| Compound | Space group | Case | Method | Result | experiment |
|---|---|---|---|---|---|
| ordered MoS1.25Se0.75 | P3m1, no. 156 | Sb_S defect (site 5 of 5), site fraction 1/15 | PBE+D3(BJ) | lattice constant a 3.208 Å; lattice constant c 24.69 Å; mean distance from the doped site to its 3 nearest neighbours 2.745 Å; change in volume per atom 0.954 % | - |
| sphalerite (ZnS) | - | P_S defect, 6.25% P substitution | r2SCAN meta-GGA | lattice constant a 5.387 Å; mean distance from the doped site to its 4 nearest neighbours 2.295 Å; change in volume per atom 0.038 % | - |
| IrMn3 | P63/mmc, no. 194 | - | DFT (PBE) | lattice constant a 5.166 Å; lattice constant c 4.042 Å; density 12.69 g/cm³; mean distance to the nearest neighbour 2.460 Å; shortest distance between two atoms 2.425 Å | IrMn3 (L12 (AuCu3 type), Pm-3m): density = 11070 kg/m³ |
| ordered Hf0.5Ti0.5Se2 | P-3m1, no. 164 | Cl_Se defect (next to 3 Hf), 25% Cl substitution | r2SCAN+D3(BJ) | lattice constant a 3.563 Å; lattice constant c 12.24 Å; mean distance from the doped site to its 3 nearest neighbours 2.614 Å; change in volume per atom -4.572 % | - |
| Al3Sb2P | I-4m2, no. 119 | - | DFT (PBE) | lattice constant a 4.231 Å; lattice constant c 17.96 Å; density 3.672 g/cm³; mean distance to the nearest neighbour 2.563 Å; mean distance from P to its 4 nearest neighbours 2.468 Å | - |
| Sb3V3N8 | R3 | Ge substituting for N (next to 3 V), 1 in 16 | DFT (PBE) | lattice constant a 10.42 Å; lattice constant c 7.363 Å; mean distance from the doped site to its 3 nearest neighbours 2.385 Å; change in volume per atom 9.060 % | - |
| rutile GeO2 | P42/mnm, no. 136 | F_O defect, -1.6% equibiaxial strain parallel to (001), F doping level 12.5% | DFT (PBEsol) | lattice constant a 4.359 Å; lattice constant c 3.058 Å; mean distance from the doped site to its 3 nearest neighbours 2.052 Å; change in volume per atom 4.884 % | - |
| Mo2WNb2 | C2/m, no. 12 | - | DFT (PBEsol) | lattice constant a 13.14 Å; lattice constant b 4.490 Å; lattice constant c 2.761 Å; density 11.56 g/cm³; mean distance to the nearest neighbour 2.720 Å; β of the conventional cell 98.07 ° | - |
| Ni3Pt2Co3 | P-4m2, no. 115 | Cu_Ni defect (next to 4 Co, 4 Ni and 4 Pt), +0.8% equibiaxial strain parallel to (001), Cu doping level 16.7% | DFT-LDA | lattice constant a 3.598 Å; lattice constant c 7.081 Å; mean distance from the doped site to its 12 nearest neighbours 2.553 Å; change in volume per atom 0.307 % | - |
| trirutile-type Ta2MgO6 | - | Ti_Ta defect, site fraction 1/8 | DFT (PBE) | lattice constant a 4.764 Å; lattice constant c 9.237 Å; mean distance from the doped site to its 6 nearest neighbours 1.986 Å; change in volume per atom -0.573 % | - |
| Sn3ZrTe8 | R-3m, no. 166 | As_Te defect (next to 3 Sn), 12.5% As substitution | DFT (PBEsol) | lattice constant a 7.928 Å; lattice constant c 19.93 Å; mean distance from the doped site to its 3 nearest neighbours 2.716 Å; change in volume per atom -2.603 % | - |
| Sn3TiS7Se | Cm, no. 8 | - | r2SCAN meta-GGA | lattice constant a 12.56 Å; lattice constant b 7.452 Å; lattice constant c 7.242 Å | - |
| spinel Ga2ZnO4 | - | N_O defect, 12.5% N substitution | DFT (PBE) | lattice constant a 8.485 Å; mean distance from the doped site to its 4 nearest neighbours 2.005 Å; change in volume per atom 0.747 % | - |
| ordered Sr0.5Ca0.5Cl2 | R-3m, no. 166 | - | DFT (PBE) | lattice constant a 4.887 Å; lattice constant c 23.75 Å; density 2.733 g/cm³; mean distance to the nearest neighbour 2.938 Å; mean distance from Cl to its 4 nearest neighbours 2.985 Å | - |
| AlSb | Cmcm | - | DFT (PBEsol) | lattice constant a 5.605 Å; lattice constant b 6.272 Å; lattice constant c 5.221 Å; density 5.384 g/cm³; mean distance to the nearest neighbour 2.802 Å; shortest distance between two atoms 2.802 Å | AlSb (cubic, F-43m): density = 4.26 g/cm³ (298 K) |
| Hf2SnPtS8 | P2/m | As substituting for S (site 1 of 4), 12.5% As | PBE+D3(BJ) | lattice constant a 6.288 Å; lattice constant b 3.583 Å; lattice constant c 10.85 Å; mean distance from the doped site to its 3 nearest neighbours 2.723 Å; change in volume per atom -2.927 % | - |
| Ag3AsO4 | P-43n, no. 218 | Si_As defect, site fraction 1/4 | DFT (PBE) | lattice constant a 6.178 Å; mean distance from the doped site to its 4 nearest neighbours 1.665 Å; change in volume per atom -2.555 % | - |
| NbTa2CN2 | P3m1, no. 156 | - | DFT (PBE) | lattice constant a 2.985 Å; lattice constant c 8.639 Å; density 12.32 g/cm³; mean distance to the nearest neighbour 2.229 Å; mean distance from Nb to its 6 nearest neighbours 2.256 Å | - |
| NaH | Fm-3m, no. 225 | Sn_Na defect, site fraction 1/16 | r2SCAN meta-GGA | lattice constant a 4.857 Å; mean distance from the doped site to its 6 nearest neighbours 2.552 Å | - |
| MnP-type NiSi | - | - | DFT (PBEsol) | lattice constant a 5.130 Å; lattice constant b 3.330 Å; lattice constant c 5.537 Å; density 6.093 g/cm³; mean distance to the nearest neighbour 2.265 Å; shortest distance between two atoms 2.265 Å | a = 5.173, b = 3.338, c = 5.605 Å (diffraction, on the paper's own axes), density = 5.86 g/cm³ (B31 (MnP type)) |
| CoFeAs2 | Pmn21, no. 31 | - | DFT (PBEsol) | lattice constant a 3.408 Å; lattice constant b 5.207 Å; lattice constant c 5.814 Å; density 8.516 g/cm³; mean distance to the nearest neighbour 2.293 Å; shortest distance between two atoms 2.289 Å | - |
| Rh3MoZr2 | R-3m, no. 166 | - | DFT (PBE) | lattice constant a 5.343 Å; lattice constant c 12.41 Å | - |
| GaAl3O6 | R3 | Pb substituting for Al (site 2 of 3), 1 in 12 | DFT (PBEsol) | lattice constant a 4.918 Å; lattice constant c 13.20 Å; mean distance from the doped site to its 6 nearest neighbours 2.262 Å; change in volume per atom 4.191 % | - |
| GeSb2SeTe3 | - | sheet | DFT (PBEsol) | lattice constant a 4.140 Å; height between the outermost atoms 10.63 Å | - |
| Hf4S2Se3Te3 | P3m1, no. 156 | Zr_Hf defect (site 3 of 4), site fraction 1/12 | r2SCAN+D3(BJ) | lattice constant a 3.794 Å; lattice constant c 25.45 Å; mean distance from the doped site to its 6 nearest neighbours 2.783 Å; change in volume per atom 0.119 % | - |
| MoPBr | - | sheet | DFT (PBE) | lattice constant a 3.260 Å; height between the outermost atoms 3.419 Å | - |
| sudovikovite (PtSe2) | - | P_Se defect, 5.56% P substitution | r2SCAN+D3(BJ) | lattice constant a 3.737 Å; lattice constant c 5.068 Å; mean distance from the doped site to its 3 nearest neighbours 2.399 Å; change in volume per atom -2.420 % | - |
| Au2Pd | I4/mmm, no. 139 | - | DFT (PBE) | lattice constant a 2.935 Å; lattice constant c 11.85 Å; density 16.28 g/cm³; mean distance to the nearest neighbour 2.836 Å; shortest distance between two atoms 2.836 Å | - |
| CuAu-ordered Al0.5Ga0.5As | - | - | r2SCAN meta-GGA | lattice constant a 4.019 Å; lattice constant c 5.677 Å | - |
| ordered Hg0.5Zn0.5Te | P3m1, no. 156 | Bi_Hg defect (site 1 of 3), 11.1% Bi substitution | DFT (PBE) | lattice constant a 4.536 Å; lattice constant c 22.74 Å; mean distance from the doped site to its 4 nearest neighbours 3.043 Å; change in volume per atom 1.835 % | - |
| SiO2 | P6322, no. 182 | Sb_Si defect, 8.33% Sb substitution | DFT (PBEsol) | lattice constant a 5.070 Å; lattice constant c 8.789 Å; mean distance from the doped site to its 4 nearest neighbours 1.985 Å; change in volume per atom 2.616 % | - |
| AlInCu2O4 | R-3m, no. 166 | - | DFT (PBEsol) | lattice constant a 3.069 Å; lattice constant c 34.61 Å | - |